## tetragonal Rb2SiH5F [I4mm]
GGA-PBEsol results
formation energy per atom: -0.73 eV/atom

## tetragonal HfCrN (100) surface [P4/nmm], film 6.2 angstroms in thickness
r²SCAN results
remark: doubtful
surface energy γ: 2.56 J/m²

## Zr3ZnIn2 [P4/mmm], Pb substituting for In, 1 in 18
GGA-PBEsol results
electronic DOS in a window of about ±0.4 eV centered on the Fermi energy: 0.766 states/eV per atom

## orthorhombic Sc3Rh (010) surface [Pnma], film 12.6 angstroms in thickness
optPBE-vdW results
remark: doubtful: it includes the strain energy of another functional's geometry
surface energy γ: 1.34 J/m²

## orthorhombic Zn2CdO3 (110) surface [Cmc21], film 10.1 angstroms in thickness
r²SCAN results
computed minimum direct band gap: 1.099 eV

## rhombohedral BaMgSeSO8 [R3]
r²SCAN results
formation energy per atom: -2.03 eV/atom

## cubic CoMn [Pm-3m]
GGA-PBEsol results
cell volume per atom: 11.1 Å3/atom

## UO2Cl2 [R-3m]
r²SCAN+D3(BJ) results
cell volume per atom: 19.6 Å3/atom
measured: UO2Cl2 (Pnma): volume 20.99 Å³/atom (diffraction)

## Ru6CoAg [P4/mmm], neutral Co vacancy, 32-atom cell
optB88-vdW results
electronic DOS in a window of about ±0.4 eV centered on the Fermi energy: 1.479 states/eV per atom

## tetragonal Zn3Se2Te (100) surface [I-4m2], film 6.1 angstroms in thickness
N12 results
CBM depth below vacuum: 3.44 eV

## tetragonal MgNb2Rh3 (110) surface [P4/mmm], film 4.1 angstroms in thickness
BEEF-vdW results
computed band gap: 0.00 eV

## α-tin [Fd-3m], substitutional Be impurity, substitution level 1/32
PET-OMat-S (machine-learned potential) results
substitution energy E_sub: 0.78 eV

## KIn2ClBr2 [I4/mmm], (110) surface, 9.6 Å film
r²SCAN results
CBM depth below vacuum: 2.46 eV

## orthorhombic La4CoBiSb [Amm2]
HISS+SOC results
computed band gap: 0.00 eV

## tetragonal Co3PdNi3 [I4mm], neutral Ni vacancy (next to 8 Co and 4 Ni), 35 atoms per supercell, pure elements as reference
BEEF-vdW results
remark: doubtful: it includes the strain energy of another functional's geometry
formation enthalpy: 1.49 eV

## cubic Rb2VMnF6 [Fm-3m], neutral F vacancy, 30 atoms per supercell
r²SCAN results
net μ_spin per cell: 5 Bohr magnetons
largest local spin magnetic moment μ_spin: 4.594 Bohr magnetons